Q: What does r2SCAN give for c-hafnium oxide?
A: The elastic constant C44 is 76.27 GPa, the Poisson's ratio (Hill average) is 0.304, the longitudinal speed of sound in a polycrystal is 6.374 km/s, the transverse speed of sound in a polycrystal is 3.381 km/s and the elastic Debye temperature is 511.9 K.
Experimentally, HfO2 (P21/c) has a Debye temperature of 484 K (polycrystal, from elastic constants, from sonic-resonance elastic moduli). Experimentally, HfO2 (phase not stated) has a Poisson's ratio of 0.2.